| Formula | Symmetry | System | expt. | Theory | Calculated direct band gap [eV] |
|---|---|---|---|---|---|
| rhombohedral aluminium carbide | R-3m | +3% [11-20] uniaxial strain | - | evGW0@r2SCAN | 2.822 |
| GaAlB2P4 | Amm2 | in the unit cell of GaAlB2As4 | - | HSE | 1.725 |
| ZnIn2Te2Se2 | C2 | - | - | r²SCAN | 1.113 |
| Ba2ReH7 | Cm | - | - | HISS+SOC | 2.943 |
| strontium fluorosilicate (SrSiF6) | Fm-3m | - | - | GGA-PBEsol | 7.206 |
| KLiSnS2 | C2/m | P = 1 GPa | - | HSE | 2.458 |
| Pb2Zn3S3Se2 | R3m | on the lattice of Hg2Zn3S3Se2 | - | GGA-PBEsol | 0.784 |
| MgZn4Se2Te3 | I-4m2 | +2.4% uniaxial strain along [001], other dimensions held | - | LDA | 0.830 |
| IrAsTe | P2_13 | in the unit cell of IrSbTe | - | TASK | 1.665 |
| Sr3OTe2 | P-3m1 | - | - | HSE | 2.289 |
| Ba3Hf2O7 | I4/mmm | - | - | evGW0@r2SCAN | 5.204 |
| KBa2SbO | P4/mmm | - | - | HSE | 0.863 |
| HfSn2S5Se | Cm | -4.5% [001] uniaxial strain | - | HSE06+D3(BJ) | 1.723 |
| YCd2AsO6 | R3 | - | - | DD-r2SCANH | 4.480 |
| Cs2NaInI4 | P2/m | +1% biaxial strain in the (001) plane | - | LDA | 2.636 |
| AuPS2 | Pm | - | - | PBE0 | 2.304 |
| Cu2InGaO4 | P2/m | - | - | MS0 | 0.751 |
| CuRhO2 | P63/mmc | - | - | TASK | 1.448 |
| 2H-barium nickel trioxide | P6_3/mmc | -3% uniaxial deformation along [0001], cell otherwise fixed | - | r2SCAN+rVV10 | 1.655 |
| rock-salt calcia | Fm-3m | +1.6% uniaxial deformation along [110], cell otherwise fixed | unstrained CaO (Fm-3m): smallest direct gap 7.08 eV (assigned to Γ though others put the least direct gap at X, at an unstated temperature) | M11-L | 4.619 |
| Ba2BiNbO6 | R-3 | - | Ba2BiNbO6 (double perovskite, R-3): smallest direct gap 3.24 eV (film, UV-vis transmission and reflection) | HSE | 3.201 |
| LaYNb2O8 | I-4 | - | - | GW (G0W0 from r2SCAN) | 5.976 |
| SrH2SnO2BrCl | Cm | - | - | HSE | 3.737 |
| full-Heusler Ba2AuSb | - | - | - | HSE | 1.353 |
| BaMgTe2 | Cmcm | - | - | HSE | 2.444 |
| BeZnSe2 | I-42d | - | - | PBEsol+D3 | 2.414 |
| GaGe3C3N | Pm | - | - | AM05 | 2.474 |
| AgRb2VO4 | I-42m | P = 2.5 GPa | - | DD-RSH-CAM | 6.558 |
| zinc orthosilicate (Zn2SiO4) | I-42m | - | Zn2SiO4 (willemite, R-3): band gap 5.4 eV | LDA+U | 4.154 |
| KNbO3 | R-3 | - | - | HSE03 | 5.334 |
| Cd4HgSeTe4 | I-4 | +1.2% [110] uniaxial strain | - | rev-vdW-DF2 | 0.153 |
| MgBeZnSe3 | P3m1 | - | - | r²SCAN | 2.752 |